{"compound": "SrZnBr4", "space_group": "I41/a", "method": "HSE06 hybrid DFT", "calculated electronic band gap [eV]": 4.6}
{"compound": "Na₅AgI₄", "space_group": "I4/mmm", "method": "r²SCAN+rVV10", "V/N [A^3/atom]": 32}
{"compound": "Sc6MnBi2", "space_group": "P-62m", "method": "DFT (PBEsol)", "crystal density [g cm⁻³]": 6.19, "energy relative to competing phases [meV atom⁻¹]": -13, "DOS at the Fermi level [per eV per atom]": 0.50}
{"compound": "HfNb₅C₄", "space_group": "C2/m", "method": "r²SCAN with the coupling to phonons", "r2SCAN Sommerfeld coefficient [mJ/(mol K²)]": 11.35}
{"compound": "Ca₃MoO₆", "space_group": "P2₁/c", "method": "r2SCAN meta-GGA", "G-modulus [GPa]": 67, "E [GPa]": 172}
{"compound": "CuNi2SeO6", "space_group": "P1", "method": "HSE06 hybrid DFT", "phonon mean-free-path at a normalised accumulated thermal conductivity of 0.5 at 300 K (Peierls–Boltzmann equation, HSE06) [nm]": 39.5, "four-phonon scattering fraction for heat-carrying phonons at 300 K (BTE, HSE06) [%]": 6.0}
{"compound": "CaCuF₄", "space_group": "I4/mcm", "method": "Boltzmann equation in the hybrid HSE06", "relative weight of the Wigner coherence term in κ_lat at 300 K (BTE with the HSE06 hybrid functional) [%]": 12.00, "mean fractional phonon linewidth ⟨Γ/ω⟩ at T = 300 K from HSE06 [%]": 3.3}
{"compound": "Cu₂Al", "space_group": "Cmcm", "method": "r2SCAN meta-GGA", "net spin moment [Bohr magnetons per atom]": 0.0}
{"compound": "ScPtAl(101) slab", "space_group": "Pnma", "method": "r2SCAN meta-GGA", "E_surf [J/m2]": 1.6}
{"compound": "Ti₂InN MAX phase", "method": "isotropic Eliashberg theory in r²SCAN", "r2SCAN superconducting transition temperature from isotropic Eliashberg theory [K]": 1.0, "lab value": "superconducting temperature 7.3 K (Cr2AlC type, polycrystal, resistivity)"}
{"compound": "BaBi2O6", "space_group": "P-31m", "method": "PBEsol, with HSE06's band energies", "μ(m*_DOS/m_0)^(3/2) for electrons [cm2/V·s]": 16, "c-axis electron mobility (tetragonal, trigonal or hexagonal) [cm2/V·s]": 34}
{"compound": "Ce₃Th₄O₁₄", "space_group": "C2/m", "method": "BSE on r²SCAN", "linear dichroism at the O 1s absorption edge [Mb]": 0.264, "BSE core-exciton binding energy of the first O K-edge peak [eV]": 1.0}
{"compound": "TiSe₃(102) slab", "space_group": "P2₁/m", "method": "r²SCAN+rVV10", "E_surf [J/m2]": 0.3}
{"compound": "wurtz-stannite Cu₂HgSiS₄", "method": "r²SCAN's bands fitted to HSE06's (with spin-orbit coupling)", "SOC-included HSE06 gap of the input bands [eV]": 1.64}
{"compound": "Ba2Pd", "space_group": "Pnma", "method": "r²SCAN+rVV10", "V/N [A^3/atom]": 36}
{"compound": "Y4Ga2O", "space_group": "Cmce", "system": "no spin", "method": "r2SCAN meta-GGA", "crystal density [g cm⁻³]": 5.26, "cohesive energy [eV atom⁻¹]": 4.89, "DOS at the Fermi level [per eV per atom]": 0.238}
{"compound": "PrSbTe", "space_group": "P4/nmm", "system": "wavelength: 555, thickness: 200", "method": "PBEsol, for the best-conducting or the mean polarisation", "remark": "above a zero of ε1 at 1.80 eV that is too damped to count", "energy ħω_pl of the lowest plasma resonance (highest-conductivity or mean polarisation) [eV]": 15.14}
{"compound": "Sc₃AuN", "space_group": "Imma", "method": "the bands' velocities (r²SCAN, with PBEsol's spin-orbit correction)", "unscreened free-carrier plasma energy (r2SCAN meta-GGA, any SOC correction included) [eV]": 2.58}
{"compound": "AgHg₂InTe₄", "space_group": "I4̄2m", "method": "r²SCAN+rVV10", "heat of formation [eV atom⁻¹]": -0.2}
{"compound": "ScZr₃N₄", "space_group": "Cmmm", "system": "spin-orbit: if heavy", "method": "phonons alone in r²SCAN, at 300 K", "ρ_ph(300 K) from r2SCAN with any SOC correction [micro-ohm cm]": 16.59, "electron mean free path λ at 300 K (r2SCAN, with any SOC correction) [nm]": 5.7}
{"compound": "Zn₂InSbO₆", "space_group": "R3", "method": "Boltzmann equation in the hybrid HSE06", "relative weight of the Wigner coherence term in κ_lat at 300 K (BTE with the HSE06 hybrid functional) [%]": 8.00, "lattice thermal conductivity anisotropy ratio κ_max/κ_min at 300 K (BTE, HSE06)": 1.05, "smallest eigenvalue of the HSE06 κ_l tensor at 300 K [W m⁻¹ K⁻¹]": 4.85, "average fractional linewidth Γ/ω at T = 300 K from the HSE06 phonon BTE [%]": 2.70, "average κ_L at 300 K (HSE06, BTE) [W m⁻¹ K⁻¹]": 5.01}
{"compound": "Ba₂MnTeO₆", "space_group": "Fm3̄m", "method": "r²SCAN+U", "remark": "without scattering by spins", "κ_L along a at 300 K (BTE, r2SCAN+U) [W m⁻¹ K⁻¹]": 5.94, "r2SCAN+U phonon thermal conductivity in the b direction at 300 K from the Boltzmann transport equation [W m⁻¹ K⁻¹]": 5.94, "lattice thermal conductivity along the c axis at 300 K (BTE, r2SCAN+U) [W m⁻¹ K⁻¹]": 5.94, "largest principal value of the r2SCAN+U BTE lattice thermal conductivity tensor at 300 K [W m⁻¹ K⁻¹]": 5.94, "average κ_L at 300 K without isotope scattering (r2SCAN+U, phonon BTE) [W m⁻¹ K⁻¹]": 5.98}
{"compound": "W₃Si₄", "space_group": "I4/mmm", "method": "revTPSS", "V/N [A^3/atom]": 14}
{"compound": "ordered SnSe₀.₅S₀.₅", "space_group": "Pmc2₁", "method": "r²SCAN+rVV10", "κ_L along the highest-κ direction at 300 K (r2SCAN, BTE) [W m⁻¹ K⁻¹]": 3.13}
{"compound": "SrZnOS", "space_group": "P6₃mc", "method": "r2SCAN meta-GGA", "G-modulus [GPa]": 34, "E [GPa]": 87}
{"compound": "InAsTe3", "space_group": "P21/c", "method": "r2SCAN meta-GGA", "V/N [A^3/atom]": 37}
{"compound": "Ni3Si", "space_group": "Pm-3m", "method": "r²SCAN, for the best-conducting or the mean polarisation", "remark": "above a zero of ε1 at 0.23 eV that is too damped to count", "energy ħω_pl of the lowest plasma resonance (highest-conductivity or mean polarisation) [eV]": 20.31}
{"compound": "Ca₂V₃O₈", "space_group": "C2/m", "method": "harmonic phonons (r²SCAN, with PBEsol+U's Born charges)", "softest optical mode frequency at the Γ point (r2SCAN, negative for an unstable mode) [1/cm]": 146, "maximum Γ-point phonon frequency ω_max (r²SCAN, no non-analytic term correction) [1/cm]": 709, "r2SCAN frequency of the softest cell-doubling mode (imaginary shown as negative) [1/cm]": 62, "frequency of the leading phonon instability in r²SCAN (negative, 0 if no mode is unstable) [1/cm]": 0, "ω_max (r2SCAN) [1/cm]": 793, "r²SCAN mean phonon frequency [1/cm]": 369}
{"compound": "Sr2Ta2O7", "space_group": "C2/m", "method": "G0W0 with spin-orbit coupling", "calculated electronic band gap [eV]": 6.8, "lab value": "Sr2Ta2O7 (Cmcm): band gap 4.6 eV"}
{"compound": "LaIrSn", "space_group": "P-62m", "method": "r2SCAN meta-GGA", "principal plasma energy ratio ħω_p,mid/ħω_p,max": 0.90, "solar absorption efficiency of a flat surface [%]": 50, "visible light transmittance of a film 10 nm thick [%]": 24, "Q_LSP (−ε′/ε″) at 633 nm": 0.00, "reflectance (633 nm) [%]": 49, "ΔR between polarizations at 633 nm [points]": 7}
{"compound": "CrP2O7", "space_group": "P21", "method": "r²SCAN+U", "remark": "without scattering by spins", "κ_L along a at 300 K (BTE, r2SCAN+U) [W m⁻¹ K⁻¹]": 5.55, "r2SCAN+U phonon thermal conductivity in the b direction at 300 K from the Boltzmann transport equation [W m⁻¹ K⁻¹]": 2.98, "lattice thermal conductivity along the c axis at 300 K (BTE, r2SCAN+U) [W m⁻¹ K⁻¹]": 3.68, "largest principal value of the r2SCAN+U BTE lattice thermal conductivity tensor at 300 K [W m⁻¹ K⁻¹]": 5.69, "average κ_L at 300 K without isotope scattering (r2SCAN+U, phonon BTE) [W m⁻¹ K⁻¹]": 3.91}
{"compound": "Ca2Sb2O7", "space_group": "Fd-3m", "method": "r²SCAN+rVV10", "V/N [A^3/atom]": 12, "lab value": "volume 12.27 Å³/atom (diffraction)"}